DFT results

DFT (r2SCAN) predicts that Pb2Cd4SSe5 (space group P3m1) (at the lattice parameters of Cd4Hg2SSe5) has an average nearest-neighbor distance ⟨d_NN⟩ of 2.633 Å and an average distance from the Pb site to its 4 nearest neighbors of 2.832 Å.
MS0 predicts that NaSbSe2 (space group R-3m) (+1.5% isotropic strain within the (11-20) plane) has a strain energy per atom of 2.551 meV per atom and an average of the two in-plane principal stresses (tension taken as positive) of 1.194 GPa.
HSE03 predicts that AuYOSe (space group Cmme) has a calculated minimum vertical band gap of 1.180 eV.
rev-vdW-DF2 gives Rh3Zr2Y (space group P4/mmm) an electronic DOS in a window of about ±0.4 eV centered on the Fermi energy of 0.807 states/eV per atom.
PET-OMat-S (machine-learned potential) predicts that Cu2HgSnSTe3 (space group Cm) (at 4.5 GPa) has a cell volume per atom of 26.4 Å^3/atom.
AM05 predicts that InRe (space group P6/mmm) has an electronic DOS in a window of about ±0.2 eV centered on the Fermi energy of 0.381 states/eV per atom.
DFT (r2SCAN) predicts that Ca2SrBa3S6 (space group Cm) has a calculated band gap E_g of 2.56 eV.
DFT (PBEsol) gives Zn3Sr2O5 (space group Immm) a B_0 of 120 GPa.
SevenNet-0 (machine-learned potential) gives CdZn2HgSSe3 (space group Cm) a cell volume per atom of 25.9 Å^3/atom.
Experiment gives V2O5 (Pmmn) an electronic permittivity of 4 and a refractive index of 2.42. DFT (r2SCAN) gives V2O5 (space group Fdd2) a wavenumber of the lowest-lying optical phonon at the Brillouin zone centre (negative if imaginary) of 26.49 cm-1, a direction-averaged optical dielectric constant of 3.124 and a long-wavelength index of refraction (isotropic average) of 1.768.
DFT (LDA) gives AgBS2 (space group I-42d) a calculated band gap E_g of 1.88 eV.
DFT (PBEsol) gives ScAsSe (space group I4/mmm) a cell volume per atom of 19.0 Å^3/atom.
PET-OMat-S (machine-learned potential) gives HgNa2Br2I2 (space group P1) (remark: without LO-TO splitting) a highest-frequency Γ mode without LO–TO splitting of 170 cm-1.
DFT (PBEsol) gives Al6Pt4NbTa (space group I4/mmm) a B_0 of 168 GPa.
SevenNet-l3i5 (machine-learned potential) predicts that Al7N2P5 (space group R3m) has a Hill shear modulus of 36.89 GPa, a Young's modulus (Voigt–Reuss–Hill average) of 97.80 GPa, an elastic constant C11 of 135.6 GPa, an elastic constant C12 of 79.27 GPa, an elastic constant C13 of 53.48 GPa and an elastic constant C33 of 202.0 GPa.
MACE-MPA-0+D3(BJ) (machine-learned potential) predicts that ZnCdMgTe3 (space group P1) has a wavenumber of the lowest-lying optical phonon at the Brillouin zone centre (negative if imaginary) of 29.11 cm-1.
hybrid DFT (HSE06) predicts that FeMn2Si (space group F-43m) (remark: not the ground state; doubtful) has an E_f of 0.14 eV per atom.
hybrid DFT (HSE06) gives Cu2GeSe2Te (space group Imm2) (remark: doubtful) a calculated minimum vertical band gap of 0.605 eV.
rSCAN predicts that AuHf3 (space group Pm-3n) has an electronic DOS in a window of about ±0.2 eV centered on the Fermi energy of 0.851 states/eV per atom.
DFT (r2SCAN) gives NbHf2Ge (space group P4/mmm) an electronic DOS in a window of about ±0.2 eV centered on the Fermi energy of 0.672 states/eV per atom, a ⟨v_F⟩ of 3.732 10⁵ m/s, a Drude plasma energy ħω_p averaged over directions of 4.122 eV, a ħω_p,ab of 4.315 eV, a direction-averaged ρλ of 12.39 10⁻¹⁶ Ω m² and a bulk resistivity × MFP, basal plane of 10.90 10⁻¹⁶ Ω m².
hybrid DFT (HSE06) predicts that NbHf3C2N2 (space group P-6m2) has a calculated band gap E_g of 0.00 eV.
DFT (PBEsol) predicts that Cu3PS4 (space group Pmn21) (-1.5% biaxial strain in the (010) plane) has a calculated minimum vertical band gap of 1.132 eV.
PET-MAD-S 1.6 (machine-learned potential) gives Sr4Se2BrCl3 (space group Cm) a B_0 of 19 GPa.
DFT (PBEsol) predicts that Al3Cu2Ta3 (space group P3m1) has a wavenumber of the lowest-lying optical phonon at the Brillouin zone centre (negative if imaginary) of 89.18 cm-1, a ρ_ph(300 K) in the ab plane of 78.47 micro-ohm cm, a phonon contribution to the c-axis resistivity at 300 K of 93.74 micro-ohm cm, an electron-phonon coupling constant λ of 0.416 and an electron MFP at 300 K of 5.171 nm.
HISS gives Cu2Mg2Sr3As4 (space group P-3m1) an effective mass of electrons of 0.37 mₑ.
Experimentally, CaTe (Fm-3m) at ambient pressure has a volume of 31.93 Å³/atom (diffraction). DFT (PBEsol) gives CaTe (space group P63/mmc) (at 1.5 GPa) a cell volume per atom of 30.5 Å^3/atom.
In experiments on unstrained BN (hexagonal, P63/mmc), the exciton binding energy is 130 meV. In experiments on unstrained BN (phase not stated), the refractive index is 2.1 (long-wavelength electronic limit). HSE06+BSE gives r-BN (space group R3m) (+2% biaxial strain in the (0001) plane) a binding energy E_bind of the lowest momentum-direct exciton of 0.828 eV, an E_X (lowest bright state) of 5.014 eV and a real part of the complex refractive index at 589 nm with excitonic effects of 2.236.
MGGAC gives In2AlGaSe6 (space group P1) (remark: doubtful) a directionally averaged hole effective mass (harmonic mean) of 0.601 mₑ.
evGW@r2SCAN predicts that GaAl2As2Sb (space group I-4m2) (+0.75% uniaxial strain along [100]) has a calculated band gap E_g of 1.86 eV.
hybrid DFT (HSE06) predicts that ZrHfB4 (space group Immm) has an E_f of -1.10 eV per atom.
hybrid DFT (HSE06) gives 2-MnP4 (space group P-1) (+1% isotropic strain within the (010) plane) a distance from P to its farthest first-shell neighbor of 2.335 Å and a perpendicular strain ε_⊥ along the (010) normal of -0.276 %.
HISS gives Ti2VC3 (space group Immm) a cell volume per atom of 9.4 Å^3/atom.